At the AM05 level, LiZn (R-3m) shows a calculated band-gap energy of 0.00 eV.
According to PBEsol, Pb₂SbVO₆ (Pmm2, #25) has an E_form of -1.60 eV atom⁻¹.
At the rVV10 level, bismuth arsenide (BiAs) (R3m, #160) shows a lowest zone-center optical phonon frequency (negative if imaginary) of 105.1 cm⁻¹.
According to PBEsol, Sn₃SiO₈ (R-3, #148) has a CBM effective mass of 0.15 m_e.
At the PBE level, Al3Ge (P63/mmc) (remark: without LO-TO splitting) shows a highest phonon wavenumber at q = 0 (without LO–TO splitting) of 279 cm⁻¹.
According to r2SCAN+D3(BJ), TaWMo₂Se₈ (Pmm2, #25) ((010) in-plane biaxial strain of +1.5%) has a longest W–X distance (X = first-shell neighbor) of 2.551 Å and a relative change in the (010) interplanar spacing of -0.585 %.
According to PBEsol, alpha-lithia (under an applied pressure of 16 GPa) has a volume per atom of 7.2 A^3/atom. Experiment gives Li2O (Fm-3m) at ambient pressure a volume of 8.19 Å³/atom (diffraction).
According to RPBE, a two-dimensional crystal of tungsten telluride (WTe₂) (uniaxial strain εyy = +0.8%, y in-plane and ⊥ shortest lattice vector) has an electron affinity (EA) of 3.38 eV.